Simulation summary

| Compound | Symmetry | Functional | Bulk modulus B0 [GPa] | measured |
|---|---|---|---|---|
| CaF2-type CoSi2 | - | vdW-DF-cx | 188 | CoSi2 (Fm-3m): bulk modulus = 158 GPa (298 K, 660 Å film on Si(100), from fitted C11 and C12, Brillouin scattering) |
| AlEuGe2Pt | Imm2 | MACE-MPA-0 (machine-learned potential) | 84 | - |
| CdCoFePb | P4mm | SevenNet-l3i5 (machine-learned potential) | 96 | - |
| face-centered cubic Pd | - | DFT-PBE | 170 | bulk modulus = 180.8 GPa (300 K) |
| cristobalite-type BO4P | I-4 | BLYP | 59 | bulk modulus = 56 GPa (powder, high-pressure X-ray diffraction) |
| CuFe2O4 | Fd-3m | PET-OMat-S (machine-learned potential) | 160 | - |
| Ru2TaTi | P2/m | PET-OMat-S (machine-learned potential) | 205 | - |
| ordered Ge0.7Si0.3 | R3m | PET-OMAD-S (machine-learned potential) | 71 | - |
| B2 AlRu | Pm-3m | MACE-MPA-0 (machine-learned potential) | 190 | bulk modulus = 208 GPa |
| InAlO3 | R32 | MACE-MPA-0+D3(BJ) (machine-learned potential) | 194 | - |
| Cd3S3SeZn | R3m | DFT-PBEsol | 62 | - |
| Cd4SSe2Te | Pmm2 | PET-OMAD-S+D3(BJ) (machine-learned potential) | 55 | - |